Simulation summary

compound  space group  system  theory  remark  atomic volume [Å^3/atom]  observed
Zr3Te5Se  R3  -  BEEF-vdW  -  31.7  -
tetragonal ordered SrCdSi₀.₂₅Ge₀.₇₅  I4mm, tetragonal  -  r2SCAN+SOC  -  26.2  -
3R-WSe₂  R3m, rhombohedral  biaxially strained by -0.5% in the (0001) plane  r2SCAN+D3(BJ)  -  20.4  unstrained WSe2 (P63/mmc): volume = 20.15 Å³/atom (diffraction)
monoclinic ordered Ga₀.₂₅Al₀.₇₅As₀.₂₅P₀.₅Sb₀.₂₅  Cm, monoclinic  -  PBEsol  -  23.0  -
trigonal Cd₂SnSSe₂  P3m1, trigonal  -  MACE-MPA-0 (machine-learned potential)  -  31.1  -
Al4PAs2Sb  R3m  +1% uniaxial strain along [0001]  LDA  -  23.5  -
orthorhombic BaCd₃O₄  Cmmm, orthorhombic  -  HISS  -  17.8  -
antifluorite Li2Te  Fm-3m  -  r2SCAN+rVV10  -  22.5  volume = 22.93 Å³/atom (diffraction)
trigonal NaLiCdO₂  P3m1, trigonal  -  TM  -  12.4  -
trigonal NaGeSb  P3m1, trigonal  -  HSE06  -  27.9  -
hexagonal VNi₅  P6̄2m, hexagonal  -  PET-OMat-S (machine-learned potential)  -  11.0  -
tetragonal ordered In₀.₂₅Ga₀.₅Al₀.₂₅P  P4̄m2, tetragonal  biaxially strained by +1% in the (001) plane  TM  -  21.6  -
rhombohedral Pb₃SnSe₃Te  R3m, rhombohedral  -  r2SCAN+rVV10  -  29.7  -
orthorhombic ordered Sn₀.₅Ge₂.₅C  Cmm2, orthorhombic  P = 4 GPa  PBEsol  doubtful: the cell's symmetry or starting geometry may have kept it from a lower structure  17.3  -
InGaPSb  Pmn21  -  PBEsol  -  26.5  -
cubic WN  Pm3̄m, cubic  biaxially strained by -1% in the (001) plane  rev-vdW-DF2  -  11.3  unstrained WN (P-6m2): volume = 10.23 Å³/atom (diffraction)